Computed values

## ferroelectric LiTaO3 in R3c
BLYP results
formation energy: -2.88 eV per atom
experiment: formation enthalpy -1419.2 kJ/mol (hexagonal, 298 K)

## dwornikite (NiSO4·H2O)
rev-vdW-DF2 results
lattice constant a: 6.764 Å
lattice constant b: 7.673 Å
lattice constant c: 7.402 Å
cell angle β: 117.13 degrees
experiment: a = 6.829, b = 7.605, c = 7.463 Å (monoclinic kieserite type (alpha), single crystal, 293 K, C2/c setting, single-crystal XRD, on the paper's own axes)

## YCd4O(BO3)3 in Cm
BEEF-vdW results
volume: 12.5 Å³ per atom
experiment: volume 11.94 Å³/atom (293 K, diffraction)

## lithium azide (LiN3) in C2/m
HSEsol results
volume: 10.5 Å³ per atom

## pyrite-type rhodium diselenide
optB86b-vdW results
spin moment of Rh: 0.00 μB

## lithium gadolinium tetrafluoride (LiGdF4) in I41/a
PBE0 results
elastic constant C33: 155 GPa
elastic constant C44: 38.6 GPa
elastic constant C66: 27.4 GPa

## lithium hydride (LiH) in Fm-3m
PBE+D3 results
isotropic shear modulus: 51.8 GPa
isotropic Young's modulus: 109 GPa
isotropic Poisson's ratio: 0.0552
elastic constant C11: 106 GPa
elastic constant C12: 8.3 GPa
elastic constant C13: 8.3 GPa
experiment: shear modulus 36 GPa (isotropic average of measured elastic constants), Young's modulus 77.6 GPa (powder, ultrasonic pulse-echo), Poisson's ratio 0.106 (isotropic average of measured elastic constants), C11 63.6 GPa (single crystal, ultrasonic sound velocity), C12 14.93 GPa (single crystal, 298 K, 7Li isotope, adiabatic)

## tetragonal potassium acid fluoride
MS2 results
volume: 13.5 Å³ per atom
experiment: volume 13.68 Å³/atom (diffraction)

## cotunnite-type SnCl2 in Pnma
revPBE+D3 results
formation energy: -1.16 eV per atom
experiment: formation enthalpy -325.1 kJ/mol (298 K, tabulated standard enthalpy of formation)

## orthorhombic LaInO3 in Pnma
HSE06 hybrid DFT results
formation energy: -2.60 eV per atom

## Cu3PS4 in Pmn21, on the r2SCAN structure
CAM-B3LYP results
calculated band gap: 5.10 eV

## CuAs2O4 in P42/mbc
rVV10 results
remark: in its own antiferromagnetic order
magnetic moment: 0.00 μB per atom
experiment: net moment 0.15 μB/atom (at 1.85 K, by SQUID magnetometry, on randomly oriented crystals)

## 1T-platinum disulphide
optB86b-vdW results
lattice constant a: 3.584 Å
lattice constant c: 4.929 Å
experiment: a = 3.544, c = 5.029 Å (CdI2 type)

## TiNiSb in F-43m
PBE+D3 results
spin moment of Ti: 0.00 μB

## calcium aluminum silicon nitride (CaAlSiN3) in Cc
HSE06 hybrid DFT results
formation energy: -1.39 eV per atom

## molybdenum(III) bromide (MoBr3) in Pmmn
B3LYP results
remark: it relaxed far from the starting structure; in its own antiferromagnetic order
magnetic moment: 0.00 μB per atom

## H4B2O4 in P21/c
HSE06+D3 results
lattice constant a: 7.564 Å
lattice constant b: 7.604 Å
lattice constant c: 7.127 Å
cell angle β: 117.70 degrees

## scandium orthoaluminate perovskite
optB86b-vdW results
lattice constant a: 5.241 Å
lattice constant b: 7.237 Å
lattice constant c: 4.940 Å
experiment: a = 5.232, b = 7.205, c = 4.937 Å (283 K, diffraction, on the paper's own axes)

## D022 tantalum trialuminide in I4/mmm
DFT (PBEsol) results
volume: 15.6 Å³ per atom
experiment: volume 15.75 Å³/atom (293 K, diffraction)

## TmPt3 in Pm-3m
HSE06, corrected for spin-orbit coupling results
formation energy: -1.15 eV per atom
experiment: formation enthalpy -364 kJ/mol (give or take 0.022, by direct synthesis calorimetry)

## indium tribromide (InBr3) in C2/m
RPBE results
lattice constant a: 7.085 Å
lattice constant b: 12.270 Å
lattice constant c: 8.214 Å
cell angle β: 105.37 degrees
experiment: a = 6.646, b = 11.641, c = 6.633 Å (diffraction, on the paper's own axes)

## CoNb2O6 in Pbcn
r2SCAN+D3 results
formation energy: -2.55 eV per atom

## rock-salt lanthanum monosulphide
vdW-DF2 results
remark: without LO-TO splitting
highest zone-center phonon: 232 cm⁻¹

## Pb2V2O5(SeO3)2 in P-1
DFT (PBE) results
calculated band gap: 2.47 eV
experiment: Pb2V2O5(SeO3)2 (triclinic): band gap 2.39 eV

## Sm4GaSbS9 in Aea2
OFR2 results
remark: 4f levels left out
calculated band gap: 2.28 eV
experiment: band gap 2.23 eV (orthorhombic)

## sodium iodide (NaI) in Fm-3m
BLYP results
lattice constant a: 6.663 Å
experiment: a = 6.47 Å (298 K)

## n = 2 Ruddlesden–Popper Sr3Ti2O7
RPBE results
lattice constant a: 3.972 Å
lattice constant c: 20.662 Å
experiment: a = 3.899, c = 20.308 Å (Ruddlesden-Popper n=2)

## C14 Laves phase TiCr2
HSE06 hybrid DFT results
formation energy: 0.27 eV per atom

## CsOH in Cmc21
MS2 results
calculated band gap: 4.35 eV

## 211 MAX phase Nb2AlC
r2SCAN meta-GGA results
lattice constant a: 3.104 Å
lattice constant c: 13.954 Å
experiment: a = 3.107, c = 13.888 Å (X-ray diffraction)

## neodymium tetraboride (NdB4) in P4/mbm
MS2 results
formation energy: -0.58 eV per atom
experiment: formation enthalpy -266 kJ/mol (give or take 0.016, at 298 K)

## EuF3 in Pnma
revPBE results
remark: it relaxed far from the starting structure
spin moment of Eu: 5.89 μB